{"compound": "Cs2NaMn3F12", "space_group": "C2/m", "method": "PBE", "heat of formation [eV/atom]": -2.58}
{"compound": "K2Ag2SnTe4", "space_group": "Ibam", "method": "r2SCAN", "heat of formation [eV/atom]": -0.59}
{"compound": "OsB", "space_group": "P6_3/mmc, #194", "method": "r2SCAN", "heat of formation [eV/atom]": 0.09}
{"compound": "CsNaFe2S4", "space_group": "P2_1, #4", "method": "r2SCAN", "heat of formation [eV/atom]": -0.95}
{"compound": "MnSbF5", "space_group": "P-1", "method": "r2SCAN+rVV10", "heat of formation [eV/atom]": -2.64}
{"compound": "CoGaAl2", "space_group": "P42/mnm", "method": "PBE", "heat of formation [eV/atom]": -0.36}
{"compound": "LiAc2TaO6", "space_group": "I4/m", "method": "r2SCAN", "heat of formation [eV/atom]": -3.38}
{"compound": "TiO2-II", "space_group": "Pbcn", "method": "r2SCAN+U", "heat of formation [eV/atom]": -3.30, "measured": "TiO2 (P42/mnm): formation enthalpy = -943.9 kJ/mol (298 K, CODATA review of thermochemical data)"}
{"compound": "AgBiO2", "space_group": "C2/c", "method": "HSE06", "heat of formation [eV/atom]": -0.68}
{"compound": "Th3Ni2RhAl3", "space_group": "P-62m, #189", "system": "no spin", "method": "r2SCAN", "heat of formation [eV/atom]": -0.70}
{"compound": "Cs3NaSe", "space_group": "Pm-3m, #221", "method": "PBE", "heat of formation [eV/atom]": -0.58}
{"compound": "Zr5Sb4", "space_group": "P6_3/mcm, #193", "method": "PBEsol", "heat of formation [eV/atom]": -0.77}
{"compound": "Na2La2SnSe5", "space_group": "C2/m, #12", "method": "r2SCAN+rVV10", "heat of formation [eV/atom]": -1.69}
{"compound": "ScNbNi2Sn2", "space_group": "R3m", "method": "r2SCAN", "heat of formation [eV/atom]": -0.52}
{"compound": "Na3MnFe2O6", "space_group": "P-1", "method": "r2SCAN+U", "heat of formation [eV/atom]": -1.87}
{"compound": "Pb2CdF6", "space_group": "P-3m1", "method": "HSE06", "heat of formation [eV/atom]": -2.35}
{"compound": "La2CrMoO6", "space_group": "I4/m", "method": "PBE", "heat of formation [eV/atom]": -2.59}
{"compound": "Be3Se2S", "space_group": "Cmc2_1, #36", "method": "HSEsol", "heat of formation [eV/atom]": -1.04}
{"compound": "Tl2MnF6", "space_group": "P4_2/mmc, #131", "method": "r2SCAN+U", "heat of formation [eV/atom]": -2.32}
{"compound": "Rb2TiF6", "space_group": "Fm-3m, #225", "method": "HSE06", "heat of formation [eV/atom]": -3.40}
{"compound": "Sr2Co2O5", "space_group": "Cmmm, #65", "method": "HSE06", "heat of formation [eV/atom]": -2.00}
{"compound": "Ba3Mo4O13", "space_group": "I4/mmm", "method": "r2SCAN", "heat of formation [eV/atom]": -2.51}
{"compound": "Li4SmPb2", "space_group": "Imma", "method": "r2SCAN", "heat of formation [eV/atom]": -0.42}
{"compound": "Sr2MnNF5", "space_group": "C2/m, #12", "method": "r2SCAN+U", "heat of formation [eV/atom]": -3.00}
{"compound": "GaSCl", "space_group": "Pmn21", "method": "PBE", "heat of formation [eV/atom]": -0.92}
{"compound": "NaAgHgO2", "space_group": "Cmcm, #63", "method": "r2SCAN+rVV10", "heat of formation [eV/atom]": -0.70}
{"compound": "Ho2Au5", "space_group": "C2/m, #12", "method": "PBE", "heat of formation [eV/atom]": -0.75}
{"compound": "Hg3Cl2", "space_group": "I4/mmm", "method": "r2SCAN+D3", "heat of formation [eV/atom]": -0.50}
{"compound": "K3FeTe2O9", "space_group": "P63/mmc", "method": "r2SCAN", "heat of formation [eV/atom]": -1.51}
{"compound": "TiI2F2", "space_group": "I4/mmm", "method": "r2SCAN+D4", "heat of formation [eV/atom]": -2.25}
{"compound": "CdNi2F7", "space_group": "C2/c", "method": "r2SCAN+U", "heat of formation [eV/atom]": -2.15}
{"compound": "Mg2Ni5ZnB", "space_group": "I4/mmm, #139", "method": "r2SCAN", "heat of formation [eV/atom]": -0.21}